First-principles data

Q: What does GGA-PBEsol give for In3Al2As4Sb(010) surface (Cm) (6.4 Å film)?
A: The E_vac − E_CBM is 4.8 eV.

Task: estimate the GGA-PBEsol result for Re substituting for Nb in C11b NbSi2 (I4/mmm) (1 in 9).
Answer: length of lattice vector a 3.247 angstrom, unit-cell edge length c 8.111 angstrom, mean distance between the dopant and its 10 nearest neighbours 2.650 angstrom and ΔV_atom/V_atom -1.492 %

Q: What does rev-vdW-DF2 give for Se3S5 (Cm)?
A: The formation energy is 0.1 eV/atom.

Task: estimate the r2SCAN+D3(BJ) result for In3AlAs3Bi (Amm2).
Answer: calculated electronic gap between occupied and empty levels 0.000 eV

Q: What does PBEsol+D3 give for SnHgSeTe (R3m) (remark: doubtful)?
A: The average DOS within approximately ±0.2 eV of the Fermi level is 0.176 states/eV per atom.

Q: What does DFT-LDA give for TiN(110) surface (10.5 Å film)?
A: The work function is 3.5 eV.
Experimentally, TiN (Fm-3m) has a work function of 3.75 eV.

Task: estimate the GGA-PBEsol result for CdHgZn2Se4 (Pmm2).
Answer: calculated E_gap 0.2 eV

Q: What does Tersoff (force field) give for low cristobalite (SiO2)?
A: The volume per atom is 15 Å3/atom.
Experiment gives it a volume of 14.40 Å³/atom (338 K, diffraction).